| Crystal | Symmetry | System | Functional | Remark | Result | experiment |
|---|---|---|---|---|---|---|
| Cu3Au-type MnPt3 | - | (111) face, 20.1 Å thick | PBEsol | - | vacuum work function 5.3 eV | - |
| half-Heusler TaRuSb | - | - | PBE | - | computed maximum gap around the Fermi energy 0.649 eV; computed energy gap between occupied and unoccupied states 0.649 eV | - |
| NbRu2Al | Fm-3m | neutral Nb vacancy, 32-atom cell, from the pure elements | r2SCAN+rVV10 | doubtful: it includes the strain energy of another functional's geometry | ΔE_f 5.3 eV | - |
| 2H-InAs | - | (10-10) face, 11.2 Å thick | HSE06+D3(BJ) | - | computed bandgap 1.2 eV | InAs (wurtzite, P63mc): band gap = 0.44 eV (nanostructure, 300 K, polarized photocurrent spectroscopy) |
| RuNiAl2 | - | (110) film, about 10 Å thick, with Ti for the outermost Al | PBEsol | - | vacuum work function 4.8 eV | - |
| ordered Zr0.5Ti0.5Si2 | #59 | (010) face, 3.6 Å thick | r2SCAN | doubtful: it includes the strain energy of another functional's geometry | surface energy γ 1.6 J/m2 | - |
| MgCuO2 | #141 | (001) face, 9.1 Å thick | PW91 | - | vacuum work function 4.5 eV | - |
| wurtzite InP | #186 | (11-20) face, 6.3 Å thick | HSE06@PBE | - | computed minimum direct energy gap 2.113 eV | InP (P63mc): band gap = 1.42 eV (nanostructure, 300 K, photoluminescence) |